Calculated properties

crystal; space group; experiment; theory; remark; result
KNb3O8; Cmcm, No. 63; -; r2SCAN+D4; -; highest Γ-point phonon frequency including LO-TO splitting 1005 cm^-1
MgCu2-type CeAl2; -; a = 8.059 Å (Cu2Mg type); RPBE; -; lattice parameter a 8.026 angstrom
C15 NbCr2; -; -; GGA-PBEsol; -; "stiffness matrix element C33 325 GPa; stiffness matrix element C44 70.6 GPa; stiffness matrix element C66 70.6 GPa"
chalcopyrite AgGaTe2; -; volume = 29.51 Å³/atom (diffraction); AM05; -; atomic volume 30.1 Å³ per atom
LuNi2B2C; I4/mmm; -; GGA-PBEsol; -; total magnetic moment per atom 0.00 μB per atom
olivine Cd2GeO4; -; a = 11.12, b = 6.57, c = 5.19 Å (diffraction, on the paper's own axes); r2SCAN+rVV10; -; "lattice parameter a 11.107 angstrom; b-axis length 6.573 angstrom; c lattice constant 5.210 angstrom"
V2AlC MAX phase; -; bulk modulus = 152 GPa (polycrystal, ultrasonic speeds of sound); LAK; -; B_0 187 GPa
perovskite PrScO3; -; volume = 13.01 Å³/atom (298 K, diffraction); revTPSS; -; atomic volume 13.1 Å³ per atom
BaH2; Pnma; -; GGA-PBE; -; computed bandgap energy 2.85 eV
Magnéli phase V5O9; -; a = 5.47 Å (four-circle X-ray diffraction, on the paper's own axes); optB88-vdW; -; "lattice parameter a 5.486 angstrom; b-axis length 7.027 angstrom; c lattice constant 8.382 angstrom; unit cell angle ∠(b, c) 69.28 degrees; lattice angle β 75.20 degrees; lattice angle γ 70.90 degrees"
sulvanite Cu3NbS4; -; -; HSEsol; -; formation energy per atom -0.74 eV atom⁻¹
YBCO (Ba2YCu3O7); -; -; vdW-DF3-opt2; -; site-resolved spin magnetic moment of Cu 0.00 μ_B
mullite-type BiMn2O5; -; -; RPBE; -; site-resolved spin magnetic moment of Mn 3.09 μ_B
delafossite CuGaO2; R-3m, No. 166; volume = 11.32 Å³/atom (diffraction); MS2; -; atomic volume 10.9 Å³ per atom
β-HfB2O5; -; a = 4.384, b = 6.905, c = 8.973 Å (X-ray diffraction, on the paper's own axes); GGA-PBEsol; -; "lattice parameter a 4.377 angstrom; b-axis length 6.900 angstrom; c lattice constant 8.964 angstrom; lattice angle β 90.70 degrees"
CaAlSiN3; Cc, No. 9; -; rVV10; -; "lattice parameter a 9.926 angstrom; b-axis length 5.700 angstrom; c lattice constant 5.085 angstrom; lattice angle β 90.11 degrees"
B2 ZrRu; Pm-3m; a = 3.253 Å (diffraction); rev-vdW-DF2; -; lattice parameter a 3.252 angstrom
YbAgGe; P-62m, No. 189; a = 7.05, c = 4.14 Å (hexagonal ZrNiAl-type, 300 K, diffraction); BLYP; -; "lattice parameter a 7.381 angstrom; c lattice constant 4.322 angstrom"
D022 VAl3; I4/mmm; -; r2SCAN-L; -; site-resolved spin magnetic moment of V 0.00 μ_B
kyawthuite (BiSbO4); -; -; GGA-PBEsol; the highest polar mode's; TO(Γ) frequency 671 cm^-1
GdPd; Cmcm; volume = 22.41 Å³/atom (diffraction); AM05; -; atomic volume 22.1 Å³ per atom
rock-salt LiCl; Fm-3m, No. 225; bulk modulus = 35.4 GPa (4.2 K); revPBE+D3; -; B_0 38 GPa
rock-salt ThS; -; volume = 22.80 Å³/atom (diffraction); MACE-MPA-0 (a learned potential that was trained on PBE), at its own relaxed structure and not DFT's; -; atomic volume 23.4 Å³ per atom
C15 HoPt2; -; volume = 18.23 Å³/atom (diffraction); BEEF-vdW; -; atomic volume 19.1 Å³ per atom